ScCo2Al (Fm-3m) by r2SCAN (remark: the magnetic order is undecided) → largest atomic moment 0.64 μB, magnetisation 0.00 T, size of the spin polarisation at Fermi level 0.0 %, lead of parallel spins over the best other order -1.2 meV per magnetic atom
Sr2Ta2Mo2O13 (Fmm2, no. 42) by r2SCAN → density 6.20 g/cm³, energy above competing phases 115 meV/atom, cohesive energy 6.34 eV/atom
Sc2Rh2Ge (I4/mmm) by r2SCAN → net moment 0.00 μB/atom
Li3AlP2 (Ibam, no. 72) by r2SCAN → energy of formation -0.86 eV/atom
SrLaAlO4 (Cmcm, no. 63) by r2SCAN → volume 12.7 Å³/atom
LuIn (Pm-3m, no. 221) by r2SCAN → density 9.73 g/cm³, energy above competing phases 22 meV/atom, cohesive energy 3.84 eV/atom, states at Fermi level 0.53 per eV per atom
α-GaGeTe by r2SCAN+rVV10 → calculated band gap 0.53 eV
Ag3HgAsO4 (P1) by HSE06+D3 → calculated band gap 1.94 eV
ScTi2Se4 (C2/m, no. 12) by r2SCAN → energy of formation -1.53 eV/atom
beta-Ca2SiO4 by HSE06 → calculated band gap 6.58 eV
Pr2Y4O9 (Cm, no. 8) by r2SCAN → energy of formation -3.75 eV/atom
TiCl3 (Immm, no. 71) by r2SCAN+rVV10 → volume 25.9 Å³/atom; vs observed: TiCl3 (R-3): volume = 24.04 Å³/atom (diffraction)
LaCuZnP2 (P2_1/c, no. 14) by PBE → energy of formation -0.81 eV/atom
Y3Pd4Si4 (Immm, no. 71) by r2SCAN → volume 17.8 Å³/atom
thortveitite-type Er2Si2O7 by r2SCAN → energy of formation -3.55 eV/atom
SOF2 (Pnma, no. 62) by r2SCAN+D4 → calculated least direct gap 5.24 eV
Sr2MgMoO6 (I4/m, no. 87) by G0W0 from r2SCAN → least direct gap by G0W0 from r2SCAN 4.05 eV, excess of the least direct gap over the band gap by G0W0 from r2SCAN 0.01 eV; vs observed: band gap = 2.7 eV (powder, diffuse reflectance)
NaBe2BO3F2 (P6_3, no. 173) by r2SCAN → calculated band gap 7.37 eV
Ag2CO3 (Pm, no. 6) by r2SCAN → density 5.87 g/cm³, energy above competing phases 51 meV/atom; vs observed: Ag2CO3 (P21/m): density = 6.1 g/cm³
BaAu2Se2 (I4_1/amd, no. 141) by PBE → net moment 0.00 μB/atom
Li4Si (P-3m1, no. 164) by HSE06 → energy of formation -0.02 eV/atom
MnBO3 (C2/c) by PBE → largest atomic moment 3.15 μB, lead of parallel spins over the best other order -25 meV per magnetic atom
Sr3Os2Tc2O12 (Pm, no. 6) by r2SCAN → volume 12.5 Å³/atom
chalcopyrite InGaP2 (I-42d), gap: HSE06, wavelength: 589, thickness: 500 by r2SCAN+rVV10 → calculated Kane energy of the transition across the least direct gap 14.88 eV
LiBi3O6 (P2_1/c, no. 14) by r2SCAN+D4 → energy of formation -1.34 eV/atom
RbK4Cl5 (C2/m, no. 12) by r2SCAN+rVV10 → energy of formation -2.23 eV/atom
Mo2CrB2 (P4/mbm, no. 127) by r2SCAN → density 8.36 g/cm³, energy above competing phases -8 meV/atom, cohesive energy 5.85 eV/atom, states at Fermi level 0.49 per eV per atom
Li2CO3 (C2, no. 5) by HSE06 → calculated band gap 7.24 eV; vs observed: Li2CO3 (C2/c): optical gap = 7.5 eV (roughly, between 7.1 and 7.6 eV by the onset's assumed shape, at 295 K, by reflection electron energy loss spectroscopy)
AgGaI4 (Cmcm, no. 63) by r2SCAN → energy of formation -0.48 eV/atom
LiMnF4 (P2_1/c, no. 14) by r2SCAN → volume 10.8 Å³/atom
CsRb2UF7 (P4/mbm) by r2SCAN → calculated least direct gap 1.27 eV
CuAl2PN4 (P-42m, no. 111) by r2SCANh → calculated band gap 2.96 eV